DFT results

SCAN gives HfRhPdAg (space group Pmmm) a density of states within about 0.4 eV of the Fermi energy of 0.239 states/eV per atom.

PET-MAD-S 1.6 (machine-learned potential) gives Pb2SeS (space group P4/mmm) (3 + 3 superlattice) a Hill-averaged shear modulus G_H of 24.49 GPa, a polycrystalline Young's modulus (Hill) of 63.44 GPa, a ν (Hill average) of 0.295, a longitudinal wave velocity of the polycrystalline aggregate of 3.300 km s⁻¹, a polycrystalline shear wave velocity of 1.778 km s⁻¹ and an elastic Debye temperature θ_D of 194.2 K.

DFT (PBEsol) predicts that trigonal YLuTa2N4 (space group P-3m1) (1/1 SL) has a density of states within about 0.4 eV of the Fermi energy of 0.047 states/eV per atom.

r2SCAN+rVV10 predicts that cubic Cr3Sn (space group Pm-3n) has a density of states within about 0.4 eV of the Fermi energy of 0.895 states/eV per atom.

r2SCAN meta-GGA predicts that MgCdTe2 (space group Pmmn) (2 + 2 superlattice) has an average distance from Mg to its 6 nearest neighbors of 2.989 angstrom.

mBJ+SOC gives tetragonal K2Na2PoTe (space group P4mm) (1/1 SL) an electron band mass of 0.29 m_e.

PBEsol0 predicts that tetragonal HfTiGe2O8 (space group I-4) (1/1 SL) has a theoretical E_gap of 5.04 eV.

LAK gives orthorhombic Sc2Zr3Ti3P4 (space group Pmm2) (1/1 SL) a density of states within about 0.4 eV of the Fermi energy of 0.667 states/eV per atom.

r2SCAN meta-GGA predicts that zircon-type LuVO4 (space group I41/amd) has a cell volume per atom of 12.8 Å³/atom. In experiments on LuVO4 (I41/amd), the volume is 12.80 Å³/atom (298 K, diffraction).

HSE06 hybrid DFT gives FeB-type zirconium monogermanide a theoretical E_gap of 0.00 eV. Experimentally, ZrGe (Pnma) has a band gap of 0 eV (metallic, no gap).

r2SCAN meta-GGA gives hexagonal Cu3Ni3Sn2 (space group P-6m2) (1/1 SL) a ρ of 9.477 g/cm³, an average nearest-neighbour interatomic distance of 2.571 angstrom, a cell parameter a of 5.367 angstrom, a unit-cell edge length c of 4.244 angstrom, an average distance from Ni to its 12 nearest neighbors of 2.645 angstrom and an average distance from Cu to its 12 nearest neighbors of 2.653 angstrom.

PET-MAD-S 1.6 (machine-learned potential) gives tetragonal niobium monoarsenide (space group I41md) a cell volume per atom of 17.6 Å³/atom. Measurements on it find a volume of 17.39 Å³/atom (diffraction).

r2SCAN meta-GGA gives trigonal Au4In4SnBi (space group P3m1) (2/2 SL) a ρ of 10.50 g/cm³, an average nearest-neighbour interatomic distance of 2.833 angstrom, a cell parameter a of 4.481 angstrom, a unit-cell edge length c of 28.65 angstrom, an average distance from Sn to its 11 nearest neighbors of 3.217 angstrom and an average distance from Bi to its 11 nearest neighbors of 3.350 angstrom.

DFT (PBEsol) predicts that monoclinic TaNb2In (space group P2/m) (1/1 SL) has a ΔH_f of 0.22 eV/atom.

optB88-vdW gives Nb3Ru (space group Cmcm) a density of states within about 0.4 eV of the Fermi energy of 0.656 states/eV per atom.

PET-OMat-S (machine-learned potential) predicts that rhombohedral Gd2Ir3Rh3C2 (space group R-3m) (2/2 SL) has a cell volume per atom of 14.8 Å³/atom.